Compound & Space group & Case & Theory & Remark & Result & experiment \\
\hline
TaS$_4$ & P4/mcc & - & r²SCAN & - & bulk elastic modulus 79 GPa & - \\
HfSiC$_2$ & P6$_3$mc & - & SCAN & - & calculated direct gap E$_g$,dir 1.373 eV & - \\
Cr$_2$WB$_3$ & Cmcm & - & GGA-PBE & - & electronic density of states near the Fermi level (within about 0.4 eV) 0.647 states/eV per atom; energy difference ΔE with respect to the Amm2 ordered configuration -4.413 meV per atom & - \\
SnMgO$_2$ & Imma & +1.5% strain along the [010] axis, no transverse cell relaxation & HSE06@PBE & - & calculated VBM–CBM gap 2.43 eV & - \\
AlAg & C2/m & +1% biaxial strain in the (100) plane & PBE+D4 & - & electronic density of states near the Fermi level (within about 0.2 eV) 0.351 states/eV per atom; average Fermi velocity 9.607 10⁵ m/s; total energy per atom referenced to zero strain 1.127 meV per atom; direction-averaged in-plane stress σ$_{ip}$ (positive for tension) 0.954 GPa & - \\
hydrogen chloride phase III & - & - & rev-vdW-DF2 & doubtful & cell volume per atom 18.7 Å3/atom & volume 19.77 Å³/atom (diffraction) \\
anatase TiO2 & I41/amd & +2% biaxial strain in the (001) plane, other dimensions held & LDA & without LO-TO splitting & highest-frequency Γ mode without LO–TO splitting 583 cm^-1 & unstrained TiO2 (anatase, I41/amd): highest zone-centre phonon 639 cm⁻¹ (powder, Raman) \\
HfTi3Si4 & Pm & -1% biaxial strain in the (001) plane & MACE-MPA-0 (machine-learned potential) & - & total energy per atom referenced to zero strain 2.428 meV per atom; direction-averaged in-plane stress σ$_{ip}$ (positive for tension) -2.530 GPa & - \\
rutile germania & - & under 12 GPa & LDA & - & mean electronic dielectric constant ε$_∞$ 4.215; long-wavelength index of refraction (isotropic average) 2.053; birefringence Δn (n$_e$ − n$_o$) 0.080 & GeO2 (P42/mnm) at ambient pressure: electronic permittivity 4.1 (in the basal plane); GeO2 (hexagonal, P3121) at ambient pressure: size of the birefringence 0.04; GeO2 (tetragonal, rutile, P42/mnm) at ambient pressure: refractive index 2.05 \\
bcc iron & - & - & AM05 & - & C12 161.7 GPa; C44 119.9 GPa; maximum atom-resolved spin moment 2.140 μB; Poisson's ratio ν$_H$ in the Hill approximation 0.300; longitudinal wave velocity of the polycrystalline aggregate 6.256 km/s; transverse sound velocity v$_t$ of the polycrystalline aggregate 3.345 km/s & C12 146 GPa (α, 298 K), C44 117 GPa (bcc), ordered moment 2.22 μB (bcc, for Fe, polarised neutron diffraction), Poisson's ratio 0.3 (bcc), longitudinal speed of sound 5950 m/s, or 5.95 km/s (298 K, electrolytic iron), transverse speed of sound 3240 m/s (298 K, Armco iron) \\
NbLi$_2$AsO$_6$ & R3 & - & SevenNet-l3i5 (machine-learned potential) & - & bulk elastic modulus 80 GPa & - \\
NaAgF2 & P3m1 & - & PET-MAD-S 1.6 (machine-learned potential) & - & bulk elastic modulus 59 GPa & - \\